Formula & Symmetry & Functional & Remark & net magnetization [μB per atom] & experiment \\
\hline
double perovskite Ba₂CoWO₆ & - & DFT (LDA) & in its own antiferromagnetic order & 0.00 & saturation moment per atom = 0.21 μB (in a saturating field, 1.6 K, pulsed-field magnetization) \\
MnIrSn & F-43m & SCAN & in its own antiferromagnetic order & 0.00 & - \\
tenorite (CuO) & - & LAK & in its own antiferromagnetic order & 0.00 & - \\
columbite MnNb$_2$O$_6$ & - & r²SCAN+D3 & D3 may have made this false; in its own antiferromagnetic order & 0.00 & - \\
Cu4O3 & I41/amd & DFT-PBEsol & in its own antiferromagnetic order & 0.00 & - \\
Mo$_2$S$_3$ & P2$_1$/m & AM05 & - & 0.00 & - \\
ZnCr2Se4 & Fd-3m & r²SCAN+D3 & D3 may have made this false & 0.86 & saturation moment per atom = 0.8571 μB (spinel, 2 K, magnetisation) \\
eta-Ti$_4$Ni$_2$O & - & MS2 & - & 0.29 & - \\